DFT results

At the AM05 level, TiPtPb (No. 216) (lattice parameters set to HfPtPb values) shows a modulus of rigidity (Hill average) of 37.59 GPa, a VRH-averaged elastic modulus E of 99.82 GPa, a c<sub>11</sub> of 146.0 GPa, a c<sub>12</sub> of 71.89 GPa and a c<sub>44</sub> of 37.94 GPa. According to DFT (PBEsol), AsNO (No. 24) has an average volume per atom of 14.9 Å³/atom. At the r²SCAN+rVV10 level, Sb2STe2 (P2/m) (-1% uniaxial strain along [010]) shows a median optical excitation energy of 1.847 eV, an E<sub>strain</sub> of 0.608 meV per atom and a uniaxial stress (+ tensile, − compressive) of -0.634 GPa. According to r²SCAN+D3(BJ), C<sub>6</sub>H<sub>4</sub>Br<sub>2</sub>O<sub>2</sub>Se (No. 7) (at 1 gigapascals) has an average volume per atom of 12.9 Å³/atom. As measured, C6H4Br2O2Se (Pc) at ambient pressure has a volume of 13.96 Å³/atom (120 K, diffraction). According to r2SCAN meta-GGA, wurtzite-derived Mg<sub>2</sub>PN<sub>3</sub> (+2.4% biaxial strain in (100), no Poisson relaxation) has a m<sub>e</sub>* of 0.37 mₑ. At the r2SCAN meta-GGA level, V<sub>2</sub>GaC MAX phase (+2% biaxial strain in (0001), no Poisson relaxation) shows an average DOS within approximately ±0.2 eV of the Fermi level of 0.574 states/eV per atom, an E<sub>strain</sub> of 11.95 meV per atom and an average in-plane stress (tensile positive) of 7.875 GPa. According to DFT (PBEsol), BeMg<sub>3</sub>S<sub>4</sub> (No. 121) (lattice parameters set to BeCd<sub>3</sub>S<sub>4</sub> values) has a hole conductivity effective mass (directional harmonic mean) of 0.626 mₑ, a modulus of rigidity (Hill average) of 25.37 GPa, a VRH-averaged elastic modulus E of 65.37 GPa, a c<sub>11</sub> of 74.06 GPa and a c<sub>12</sub> of 40.09 GPa. According to AM05, fluorite-type AuGa<sub>2</sub> has an average volume per atom of 18.7 Å³/atom. Experimentally, it has a volume of 18.57 Å³/atom (diffraction). At the MACE-MPA-0 (machine-learned potential) level, Sc<sub>4</sub>PdPt<sub>3</sub> (No. 166) (remark: without LO-TO splitting) shows a maximum zone-center phonon frequency (no LO-TO splitting) of 217 cm⁻¹. According to HISS, Ni<sub>2</sub>AgCu<sub>5</sub> (No. 12) has a calculated energy gap of 0.00 eV. According to BEEF-vdW, RbCN (R3m) has a m<sub>e</sub>* of 0.99 mₑ. At the PET-OMat-S (machine-learned potential) level, NiPtZn<sub>10</sub> (No. 44) shows a B<sub>0</sub> of 106 GPa. According to PET-OMat-S (machine-learned potential), MoRu<sub>3</sub> (No. 25) has an average volume per atom of 14.2 Å³/atom. According to rVV10, P4S9 (P21/c) (-1% uniaxial strain along [100]) has an E<sub>strain</sub> of 0.127 meV per atom and a uniaxial stress (+ tensile, − compressive) of -0.161 GPa. According to DFT (PBEsol), AgFeSnSe<sub>4</sub> (No. 74) (-1% equibiaxial strain in (001)) has a first-shell Ag bond distance (max.) of 2.601 angstrom and a lattice strain perpendicular to the (001) planes of 1.238 %. According to DFT (PBEsol), MnPt<sub>7</sub> (No. 65) has a first-shell Pt bond distance (max.) of 2.843 angstrom. At the DFT (PBEsol) level, U<sub>2</sub>Ni<sub>3</sub>Al (No. 194) (+2.4% [11-20] uniaxial strain, lateral dimensions fixed) shows an average DOS within approximately ±0.4 eV of the Fermi level of 1.796 states/eV per atom, a spin polarisation of the electronic states near the Fermi level of 21.28 %, a largest atomic spin magnetic moment of 0.974 Bohr magnetons, an E<sub>strain</sub> of 5.118 meV per atom and a uniaxial stress (+ tensile, − compressive) of 4.499 GPa. At the HSE06 hybrid DFT level, Cd<sub>4</sub>ZnHgS<sub>6</sub> (No. 1) shows an E<sub>f</sub> of -0.68 eV/atom. According to DFT (PBEsol), WMoRuCu (No. 25) (at 2.5 gigapascals) has an average DOS within approximately ±0.2 eV of the Fermi level of 0.741 states/eV per atom and an average Fermi velocity of 3.971 10⁵ m/s. According to r²SCAN+D3(BJ), HfTiVTe<sub>6</sub> (No. 156) (+1.6% biaxial strain in (0001), no Poisson relaxation) has an E<sub>strain</sub> of 3.606 meV per atom and an average in-plane stress (tensile positive) of 1.347 GPa. According to PET-MAD-S 1.6 (machine-learned potential), NbRu<sub>8</sub> (No. 139) has a modulus of rigidity (Hill average) of 109.5 GPa, a VRH-averaged elastic modulus E of 286.2 GPa, a c<sub>11</sub> of 424.0 GPa, a c<sub>12</sub> of 120.3 GPa, a c<sub>13</sub> of 201.2 GPa and a c<sub>33</sub> of 335.0 GPa. At the HSE06+D3 level, orthorhombic silicon(IV) sulfide (No. 72) (-1.5% equibiaxial strain in (010)) shows an average volume per atom of 25.6 Å³/atom. Measurements on unstrained SiS2 (Ibam) find a volume of 24.96 Å³/atom (diffraction). According to rVV10, C10H2I2O2S2 (P21/c) (at 1.5 GPa) (remark: without LO-TO splitting) has a maximum zone-center phonon frequency (no LO-TO splitting) of 3127 cm⁻¹. According to DFT-LDA, 2H-molybdenum(IV) telluride (No. 194) has a hole conductivity effective mass (directional harmonic mean) of 1.547 mₑ. According to DFT (PBEsol), SrBi<sub>2</sub>PbO<sub>6</sub> (No. 146) (remark: doubtful) has a m<sub>e</sub>* of 3.27 mₑ. According to DFT-LDA, Ti2P2O9 (P21/c) has a calculated minimum direct energy gap of 3.040 eV. According to DFT (PBEsol), Ba<sub>4</sub>MgO<sub>5</sub> (No. 87) (remark: doubtful) has a m<sub>e</sub>* of 0.70 mₑ. At the HSE06 hybrid DFT level, Ge<sub>9</sub>Si<sub>7</sub> (No. 156) shows a calculated energy gap of 0.92 eV. At the PBEsol+D3(BJ) level, MgZnS2 (Pmc21) (-1.2% uniaxial strain along [010]) shows a calculated energy gap of 2.72 eV. At the r2SCAN meta-GGA level, HgGaAlSe<sub>3</sub>Te (No. 1) shows an E<sub>f</sub> of -0.63 eV/atom. According to HSE06+BSE, C<sub>8</sub>H<sub>18</sub>As<sub>2</sub>O<sub>4</sub> (No. 12) (at 1 gigapascals) has an exciton binding energy (lowest direct state) of 3.323 eV and a spectral position of the lowest-energy bright exciton of 4.313 eV. At the PET-OMat-S (machine-learned potential) level, Y<sub>4</sub>GaInN<sub>6</sub> (No. 12) shows a minimum optical phonon frequency ω<sub>min</sub> at the Γ point (imaginary modes negative) of -110.6 cm⁻¹.